ordered Cd₀.₇₅Zn₀.₂₅S (Amm2, No. 38) was studied in PET-OMat-S (machine-learned potential), where its V/N equals 24.6 A^3/atom. Within MACE-MPA-0+D3(BJ) (machine-learned potential), ordered Hf₀.₅Zr₀.₅Br₄ (P2, No. 3) is found to have a B0 of 11 GPa. wurtzite indium monoarsenide (P6₃mc, No. 186) (under uniaxial strain of +1.6% in the [0001] direction) was studied in HSE06, where its computed band gap equals 0.33 eV. In experiments on InAs (wurtzite, P63mc), the band gap is 0.48 eV (nanostructure, 10 K, polarized photocurrent spectroscopy). ScBN₂ (P2/m, No. 10) was studied in HSE06, where its N(E) within ~0.4 eV of EF equals 0.084 states/eV per atom. BeZn₃SeTe₂S (Pmm2, No. 25) was studied in optB88-vdW, where its V/N equals 23.8 A^3/atom. Within PBEsol, ordered Cd₀.₅Hg₀.₂₅Zn₀.₂₅S (Pmm2, No. 25) is found to have a B0 of 64 GPa. Within PBEsol, TiGeO₄ (I4̄m2, No. 119) (under biaxial strain of +2.4% in the (001) plane) (remark: without LO-TO splitting) is found to have an ω_max(Γ) of 682 cm⁻¹. Within PBEsol, BaTiTa2O8 (C2/m) is found to have a Voigt–Reuss–Hill shear modulus of 26.44 GPa, an E_VRH of 66.14 GPa, a Poisson's ratio (Hill) of 0.251, an aggregate compressional wave velocity VP of 3.750 km s⁻¹ and a transverse wave speed cT in a polycrystalline solid of 2.164 km s⁻¹. Within r2SCAN, ordered Cd₀.₅Mg₀.₅S₀.₅Se₀.₅ (R3m, No. 160) (under biaxial strain of +0.75% in the (0001) plane) (remark: without LO-TO splitting) is found to have an ω_max(Γ) of 362 cm⁻¹. Hf2SnS4Se2 (Cm) was studied in r²SCAN+rVV10, where its hole conductivity effective mass (directional harmonic mean) equals 0.484 m0. Within sX-LDA, rhombohedral boron nitride is found to have a computed band gap of 5.01 eV. Measurements on BN (R3m) find an optical gap of 5.95 eV (3-layer polytype, 8 K, micro-photoluminescence). BaIrNiCu (R3m, No. 160) was studied in PBEsol (remark: without LO-TO splitting), where its ω_max(Γ) equals 244 cm⁻¹. Within rVV10, Cr2InGaO8 (Imm2) is found to have a N(E) within ~0.4 eV of EF of 0.354 states/eV per atom, a spin polarization near EF of 94.55 % and a largest local magnetic moment (spin contribution) of 1.358 μ_B. Within PBEsol, CoNiTe₄ (P2₁/c, No. 14) is found to have an enthalpy of formation of -0.24 eV atom⁻¹. Sr₂SnO₄ (distrontium stannate) (P2₁/m, No. 11) was studied in PBEsol, where its wavenumber of the lowest-lying optical phonon at the Brillouin zone centre (negative if imaginary) equals -69.98 cm⁻¹, its average high-frequency dielectric constant equals 3.490 and its directionally averaged long-wavelength refractive index equals 1.868. Within r²SCAN+D4, antifluorite magnesium methanide (under biaxial strain of +1.5% in the (110) plane) (remark: without LO-TO splitting) is found to have an ω_max(Γ) of 421 cm⁻¹. Y₂MnRu₃Si₄ (C222, No. 21) was studied in HISS (remark: doubtful), where its V/N equals 16.5 A^3/atom. SnHfO3 (Pm-3m) was studied in MACE-MPA-0 (machine-learned potential), where its V/N equals 14.2 A^3/atom. Within PBEsol, HfW₃C₂As₂ (P3m1, No. 156) (cell parameters taken from HfTa₃C₂As₂) is found to have a N(E) within ~0.2 eV of EF of 0.482 states/eV per atom. LaSn2 (P-3m1) (on the lattice of SrSn2) was studied in PBEsol (remark: without LO-TO splitting), where its ω_max(Γ) equals 126 cm⁻¹. Within r2SCAN, Cu2HgSnS4 (I-42m) (+2% uniaxial strain along [110]) (remark: without LO-TO splitting) is found to have an ω_max(Γ) of 340 cm⁻¹. ordered Na₂Se₀.₅S₀.₅ (P4/mmm, No. 123) (superlattice with a 1 + 1 repeat) was studied in PBEsol, where its V/N equals 24.3 A^3/atom. Within HSE12, Ag₂CdGeS₄ (I4̄, No. 82) (cell parameters taken from Ag₂ZnGeS₄) is found to have a computed band gap of 2.45 eV. As measured, unstrained Ag2CdGeS4 (Pna21) has a band gap of 2.32 eV (UV/vis/NIR diffuse reflectance). Within PBEsol, CrB-type niobium monoboride (under biaxial strain of +1.6% in the (001) plane) is found to have a V/N of 11.5 A^3/atom. In experiments on unstrained NbB (Cmcm), the volume is 11.39 Å³/atom (diffraction).